First-principles data

With PET-OMat-S (machine-learned potential), we obtain for Zn8Cd2S8TeSe (space group No. 6) (-0.75% uniaxial deformation along [100]) an E_strain of 0.278 meV/atom and a uniaxial stress (+ tensile, − compressive) of -0.525 GPa.
Calculations on AgAlB4C4 (space group P2/m) (+0.5% uniaxial strain along [001]) with PET-OMAD-S (machine-learned potential) yield a V/N of 9.5 Å³/atom.
With PBEsol, we obtain for LiRbF2 (space group No. 15) (+1.6% uniaxial deformation along [100]) an electron effective mass m* of 0.54 mₑ.
With PBE, we obtain for Al2GaLa2As (space group No. 44) (ε_biax = +1.6% in the (001) plane) a N(E) within ~0.2 eV of EF of 0.252 states/eV per atom, an E_strain of 4.276 meV/atom and an average in-plane stress (tensile positive) of 1.680 GPa.
With PBE, we obtain for YAlN2 (space group R-3m) an electron effective mass m* of 0.32 mₑ.
With PBE+D3(BJ), we obtain for selenium disulfide (space group No. 5) (2 GPa) a computed minimum vertical band gap of 1.254 eV.
Calculations on VTiNb2O8 (space group No. 12) (strained +4.5% in shear between [010] and [001]) with PBEsol yield a total magnetic moment per atom of 0.20 Bohr magnetons per atom.
With PBE, we obtain for GeSiO4 (space group No. 113) (lattice fixed to that of SnSiO4) (remark: doubtful) a total (electronic + ionic) dielectric constant of 69.6.
Calculations on Pb2SSe (space group P4/nmm) (+0.75% biaxial strain in the (001) plane) with r²SCAN yield an electron effective mass m* of 0.17 mₑ.
With PBEsol, we obtain for a nanosheet of ReMoSe4 a work function of 4.36 eV.
Calculations on edgarbaileyite (Hg6Si2O7) (-0.8% uniaxial deformation along [100]) with PBE+D3(BJ) yield a lattice constant a of 11.84 Å, a unit-cell parameter b of 7.640 Å, a c lattice constant of 6.105 Å, a volumetric mass density of 8.815 g/cc, an average distance from each atom to its closest neighbor of 1.854 Å and a min. Si–1NN distance of 1.626 Å. Experiment gives Hg6Si2O7 (C2/m) a = 11.755, b = 7.678, c = 5.991 Å (single crystal, single-crystal X-ray diffraction, on the paper's own axes). Experiment gives unstrained Hg6Si2O7 (edgarbaileyite, C2/m) a density of 9.4 g/cm³ (directly measured).
With mBJ, we obtain for AlTaO4 (space group Pbcn) a computed energy band gap of 4.71 eV.
With PET-OMAD-S (machine-learned potential), we obtain for WGeSi (space group No. 107) (ε_biax = +1% in the (001) plane) an E_strain of 3.799 meV/atom and an average in-plane stress (tensile positive) of 4.227 GPa.
With PBE+D3(BJ), we obtain for BiTaS2Se2 (space group P3m1) a V/N of 22.4 Å³/atom.
Calculations on TiNb5C3N3 (space group Cm) (-0.8% biaxial strain in the (010) plane) with PBE yield a V/N of 10.8 Å³/atom.
Calculations on Hg4S3Te (space group No. 8) with PBE yield a ΔHf of -0.16 eV atom⁻¹.
With MACE-MPA-0 (machine-learned potential), we obtain for InGe2N (space group No. 194) a ΔHf of 0.37 eV atom⁻¹.
Calculations on Mo2TaZr2Hf (space group No. 44) (ε_biax = +3% in the (001) plane) with PBEsol yield a longest Zr–X distance (X = first-shell neighbor) of 3.193 Å and an ε⊥ (normal to the (001) plane) of -3.427 %.
With PBEsol, we obtain for Fe3C2Ge (space group No. 194) a total magnetic moment per atom of 0.30 Bohr magnetons per atom.
Calculations on a nanosheet of NiRuCl6 (under an in-plane biaxial strain of +0.5%) with RPBE yield an ionization potential (IP) of 6.20 eV.
Calculations on rock salt scandium nitride (strained +2.25% in shear between [110] and [001]) with PET-OMat-S (machine-learned potential) (remark: without LO-TO splitting) yield a highest optical phonon frequency at Γ of 280 cm^-1. In the lab, ScN (Fm-3m) shows a highest zone-centre phonon of 340.7 cm⁻¹ (film, spectroscopic ellipsometry).
Calculations on PbSnBa6O2 (space group No. 225) with SevenNet-0 (machine-learned potential) yield a lowest optical phonon frequency at Γ (imaginary shown as negative) of 14.63 cm^-1.
Calculations on terbium arsenide (space group No. 225) (ε_biax = -0.75% in the (001) plane) with SevenNet-0 (machine-learned potential) yield an E_strain of 1.448 meV/atom and an average in-plane stress (tensile positive) of -1.259 GPa.
Calculations on CsLiMoS4 (space group F-43m) with PBE yield an electron effective mass m* of 2.98 mₑ.